Simulation summary

crystal & space group & case & functional & calculated bandgap [eV] & expt. \\
\hline
tetragonal La$_2$O$_2$Te & I4/mmm & +0.75% uniaxial strain along [110] & DD-RSH-CAM & 2.90 & - \\
rhombohedral ordered GaP$_{0.5}$As$_{0.5}$ & R$\bar{3}$m & - & optB86b-vdW & 0.42 & GaP0.5As0.5 (alloy, F-43m): band gap = 2.0 eV (300 K) \\
cubic ordered W$_{0.625}$Mo$_{0.375}$ & Im$\bar{3}$m & on the lattice of Ta5Mo3 & LDA & 0.00 & - \\
tetragonal CuNiBi$_2$In$_8$ & I4/mmm & - & HSE & 0.00 & - \\
3R-InSe & - & +3% shear strain between [1-100] and [0001] & PBEsol+D3 & 0.21 & unstrained InSe (layered bulk crystal, polytype not specified, R3m): band gap = 1.35 eV (optical transmission) \\
Zn2Ge2P3As & C2 & - & HSE & 1.86 & - \\
CsCl-type PdLi & Pm-3m & - & r²SCAN & 0.00 & - \\
monoclinic CuGaO$_2$ & C2/m & - & HSEsol & 2.38 & CuGaO2 (phase not stated): optical gap = 3.6 eV (direct absorption edge, at F and L points) \\
Y6C3Se2S & C2/m & - & HISS & 0.74 & - \\
hexagonal AuLaO$_2$ & P6$_3$/mmc & - & HSE & 1.26 & - \\
SnAlAgTeS3 & No. 1 & - & r²SCAN & 1.63 & - \\
Y6MoO12 & R-3 & - & HSE & 3.65 & - \\
Be3ZnS3Se & R3m & - & HSE & 2.49 & - \\
rhombohedral YNiZn$_4$ & R3m & - & LAK & 0.00 & - \\
triclinic V$_2$TaWGe$_8$ & P$\bar{1}$ & - & HSE & 0.00 & - \\
tetragonal ordered Ga$_{0.5}$Al$_{0.5}$N & P4/nmm & at 10 GPa & HSE & 3.70 & - \\
Be2Sn2BiSb3 & C2 & - & rev-vdW-DF2 & 0.00 & - \\
rhombohedral Rb$_2$Li$_2$SrP$_2$ & R$\bar{3}$m & - & GGA-PBEsol & 0.00 & - \\
InAl2P2Sb & Imm2 & - & HSE & 0.91 & - \\
orthorhombic Al$_4$P$_2$AsSb & Amm2 & -1.5% biaxial strain in the (001) plane & HSE & 0.89 & - \\
monoclinic TaNbAsP & Pc & +1% biaxial strain in the (010) plane & SOGGA & 0.00 & - \\
rhombohedral AgGaS$_2$ & R3m & - & LDA & 0.47 & AgGaS2 (I-42d): band gap = 2.73 eV \\
hexagonal ordered Si$_{0.5}$Ge$_{0.5}$ & P$\bar{6}$m2 & - & LDA & 0.23 & Si0.5Ge0.5 (alloy, amorphous): optical gap = 1.43 eV (film, hydrogenated a-Si,Ge:H, about 50 at.% Ge, magnetron sputtered, Tauc plot) \\
fluorite-type PtGa$_2$ & Fm$\bar{3}$m & +2% uniaxial strain along [001] & MS-B86bl & 0.00 & unstrained PtGa2 (CaF2 type, Fm-3m): band gap = 0 eV (a metal, no gap) \\
Na2CdSnS4 & I-4 & +2.25% shear strain between [110] and [001] & HSE & 3.00 & - \\
orthorhombic Na$_3$HF$_2$ & Immm & - & evGW0@r2SCAN & 8.76 & - \\
In2Ga2S5Se & C2 & - & SCAN0 & 1.92 & - \\
monoclinic Ti$_2$Ta$_3$ & C2/m & - & HSE & 0.00 & - \\
orthorhombic In$_2$Ga$_4$AlSb$_7$ & Imm2 & - & r²SCAN & 0.37 & - \\
cubic Cs$_2$CaMgF$_6$ & Fm$\bar{3}$m & - & HSE & 9.48 & - \\
Na2RaSnSe4 & I-42m & - & r2SCAN+D3(BJ) & 2.36 & - \\
PbPtO4 & P2/m, #10 & - & GGA-PBEsol & 0.00 & - \\